With r2SCAN+rVV10, we obtain for BaAu2S2 (I41/amd) a formation enthalpy of -1.1 eV per atom.
With r²SCAN, we obtain for CaGdAu2Ge2 (P3m1) a formation enthalpy of -0.8 eV per atom.
Calculations on BeIn2At4 (Fd-3m) with PBE-1/2 yield a direct–fundamental gap difference E_dir − E_g from PBE-based DFT-1/2 of 0.83 eV.
With r2SCAN+rVV10, we obtain for KPt2AlO6 (C2/m) a D_calc of 6.27 g cm⁻³, an E_compound − E_competing phases of 12 meV per atom and a cohesion energy of 4.96 eV per atom.
With HSE06, we obtain for Rb2SrCr2O8 (R-3m) a calculated lowest direct bandgap of 4.55 eV.
Calculations on LaAuGe (P63mc) with PBE yield a net spin moment of 0.0 μB per atom.
With HSE06, we obtain for ordered In0.5Al1.5Te3 (P1) a formation enthalpy of -0.5 eV per atom.
Calculations on LaNiRuP2 (I-4m2) with r²SCAN yield an atomic volume of 17 Å³/atom.
With r2SCAN with spin-orbit coupling in second variation, we obtain for Tl2AuCrF6 (Fm-3m) a r2SCAN m_orb at the site with the largest local moment of -0.036 μ_B.
With r²SCAN, we obtain for Ag3VO4 (I-42m) a D_calc of 6.00 g cm⁻³, an E_compound − E_competing phases of 37 meV per atom and a cohesion energy of 4.31 eV per atom.
Calculations on Mn5PdGa3 (P-1) with r²SCAN yield a formation enthalpy of -0.3 eV per atom.
With r²SCAN, we obtain for U9B2N9 (P3m1) an atomic volume of 14 Å³/atom.
With r2SCAN+rVV10, we obtain for ordered K0.2Li0.8Br (P21) a D_calc of 2.91 g cm⁻³, an E_compound − E_competing phases of 46 meV per atom and a cohesion energy of 3.22 eV per atom.
Calculations on Np2Ni2Sn (P4/mbm) with r²SCAN yield a D_calc of 11.70 g cm⁻³, an E_compound − E_competing phases of -5 meV per atom, a cohesion energy of 4.67 eV per atom and an electronic DOS g(E_F) of 0.79 per eV per atom.
Calculations on OsN2 (Pnnm) with r²SCAN yield a D_calc of 13.34 g cm⁻³, an E_compound − E_competing phases of 460 meV per atom, a cohesion energy of 5.45 eV per atom and an electronic DOS g(E_F) of 0.20 per eV per atom.
Calculations on K3TaSe4 (I-43m) with r²SCAN yield a net spin moment of 0.0 μB per atom.
Calculations on V3O3F2 (C2/c) with r2SCAN+U yield a net spin moment of 0.2 μB per atom.
With r2SCAN+rVV10, we obtain for K2PtBr4 (P4/mmm) a calculated lowest direct bandgap of 1.69 eV.
With r²SCAN, we obtain for LiOCN (R3m) an atomic volume of 11 Å³/atom.
With PBE, we obtain for NbS (P63mc) an atomic volume of 16 Å³/atom. When NbS (P-6m2) is measured, the volume is 15.55 Å³/atom (diffraction).
With r²SCAN, we obtain for GdLuO2Te (Cmce) a D_calc of 8.61 g cm⁻³, an E_compound − E_competing phases of 3 meV per atom and a cohesion energy of 6.43 eV per atom.
Calculations on Mn3CoSi (P213) with r2SCAN+rVV10 (remark: the magnetic order is undecided) yield a net spin moment of 0.7 μB per atom.
With r2SCAN+rVV10, we obtain for BiTaS3 (Pma2) a formation enthalpy of -0.8 eV per atom.
Calculations on NbTeSCl2 (Cm) with r²SCAN yield a calculated minimum vertical gap of the isolated monolayer minus its band gap of 0.00 eV, an ionisation energy of a free-standing layer of 5.47 eV, a work function difference ΔΦ between the two faces of a free-standing layer of 0.73 eV, a calculated band gap shift of the free-standing single layer relative to the bulk of 0.22 eV and a net magnetic moment per unit area of a freestanding monolayer of 0 μB per nm².